Computed values

Task: estimate the r²SCAN result for Pt₂YB₂C (space group I4/mmm).
Answer: ωp 5.3 eV, ⟨v_F²⟩^(1/2) 0.59 ×10⁶ m/s, N(EF) for both spins 0.39 per eV per atom, λep 1.29, transport e-ph coupling strength (λtr) 1.31 and phonon energy ħω where cumulative λtr(ω) reaches λtr/2 13 meV

Experiment gives Mg(H2PO4)2·4H2O (P-1) a volume of 8.97 Å³/atom (300 K, diffraction).
Task: estimate the r²SCAN+rVV10 result for Mg(H₂PO₄)₂·4H₂O (space group P-1).
Answer: volume 8.5 Å3/atom